Calculated properties

YSc4(110) surface in I4/m, 20.7 Å thick film; DFT (PBEsol); work function Φ 3.10 eV
V2MoAu in P4/mmm, neutral vanadium antisite on the Mo site, 32-atom cell, chemical potentials of the pure elements; r2SCAN meta-GGA; E_form -0.02 eV
La4InTe3 in I4/mmm, (100) surface, 9.6 Å film; r2SCAN meta-GGA; surface formation energy 0.53 J/m2
K2CdGeO4(100) surface in I-4, 14.7 Å thick film; DFT (PBEsol); IP 5.62 eV
HfTiSnS6 in Cm, two-dimensional (2D) nanosheet, thickness of 3 layers; rVV10 (remark: doubtful); electron affinity (EA) 6.02 eV
Cd4HgSeTe4 in Cm; r2SCAN+D3(BJ)+SOC (remark: doubtful: it includes the strain energy of another functional's geometry); enthalpy of formation -0.48 eV/atom
Pd7Cu5, slab cut parallel to the (100) plane, t_film ≈ 7 Å, surface ∥ parent {10-10}_hex; MGGAC; calculated band gap E_g 0.00 eV
Au2InSbO4 in P2/m; DFT (PBEsol); energy of mixing ΔE_mix (reference states: AuInO2 and AuSbO2, both in space group R-3m) -18.53 meV atom⁻¹
BaCaSb(100) surface in P4/nmm, 9.9 Å thick film; vdW-DF3-opt1; work function Φ 2.89 eV
Sr2TiGaO6 in Fm-3m, neutral O self-interstitial, 30-atom cell, chemical potentials of the pure elements; HSE06 hybrid DFT (remark: doubtful: it includes the strain energy of another functional's geometry); E_form -0.05 eV
MgAu3Cu in C2/c, Li at the Mg position, on 1 of 6 sublattice sites; WC; electronic density of states near the Fermi level (within about 0.4 eV) 0.283 states/eV per atom
Ba2Nb2O7 in C2/m; DFT (PBEsol); compression modulus 53 GPa
Cs3ClBr2(10-10) surface in P-3m1, 17.4 Å thick film; r2SCAN meta-GGA; surface formation energy 0.24 J/m2
Hf4Zr2VSb2 in Amm2; WC (remark: doubtful: it includes the strain energy of another functional's geometry); energy of mixing ΔE_mix (reference states: Zr6VSb2 and Hf6VSb2, both in space group P-62m) 23.22 meV atom⁻¹
Lu2TlF7(100) surface in Cmmm, 6.9 Å thick film; HSE06 hybrid DFT; calculated min. direct gap 6.901 eV
ZnTe in F-43m, (110) surface, 12.8 Å film; optB86b-vdW; calculated band gap E_g 1.55 eV; vs experiment: bulk ZnTe (F-43m): band gap = 2.26 eV